DFT results

Hf6CoGa2 in #189 (under 4 GPa) was studied in r2SCAN, where its volume equals 18.4 Å³ per atom.

Ba3Al2In4 in C2/m was studied in SG4 (remark: doubtful: it includes the strain energy of another functional's geometry), where its energy of formation equals -0.36 eV per atom.

α-nitrogen (N) (-1.2% [110] uniaxial strain) was studied in rev-vdW-DF2, where its calculated band gap equals 7.06 eV. Experimentally, N2 (Pa-3) has an optical gap of 8.5 eV (film, 6 K, VUV absorption).

Within HSE06, CuGaSiTe4 in #82 (at the lattice parameters of CuInSiTe4) is found to have an elastic constant C33 of 38.71 GPa, an elastic constant C44 of 25.84 GPa, a Poisson's ratio (Hill average) of 0.218, a longitudinal speed of sound in a polycrystal of 3.171 km/s, a transverse speed of sound in a polycrystal of 1.903 km/s and an elastic Debye temperature of 197.8 K.

Within LDA, GeSn11 in #157 is found to have a density of states within about 0.4 eV of the Fermi level of 0.107 states/eV per atom.

ordered Ta0.75Nb0.25N in #44 (under biaxial strain of +1% in the (010) plane) was studied in rSCAN, where its density of states within about 0.2 eV of the Fermi level equals 0.035 states/eV per atom.

Co2FePd in P4/nmm was studied in PBEsol, where its elastic constant C11 equals 304.7 GPa, its elastic constant C12 equals 158.9 GPa, its elastic constant C13 equals 188.7 GPa, its elastic constant C33 equals 266.6 GPa, its elastic constant C44 equals 132.6 GPa and its Poisson's ratio (Hill average) equals 0.318.

Ba2Ag2S2Se in C2/m was studied in MACE-MPA-0+D3(BJ) (machine-learned potential), where its shear modulus (Hill average) equals 17.23 GPa, its Young's modulus (Hill average) equals 45.05 GPa, its Poisson's ratio (Hill average) equals 0.307, its longitudinal speed of sound in a polycrystal equals 3.405 km/s, its transverse speed of sound in a polycrystal equals 1.796 km/s and its elastic Debye temperature equals 196.6 K.

Ti10TaNb in C2/m (+3.6% biaxial strain in the (001) plane, other dimensions held) was studied in r²SCAN+rVV10, where its density of states within about 0.4 eV of the Fermi level equals 1.565 states/eV per atom, its energy relative to the unstrained cell equals 33.59 meV/atom and its mean in-plane stress, positive in tension equals 8.009 GPa.

Within HISS, Pb3C in Cmme is found to have a calculated band gap of 0.00 eV.

WCl6 in #148 ([1-100]–[11-20] shear strain: +6.75%) was studied in LDA, where its calculated smallest direct gap equals 1.698 eV.

FePtPdNi in #25 was studied in EAM (force field), where its lowest optical phonon at the zone centre (negative if imaginary) equals 69.64 cm⁻¹.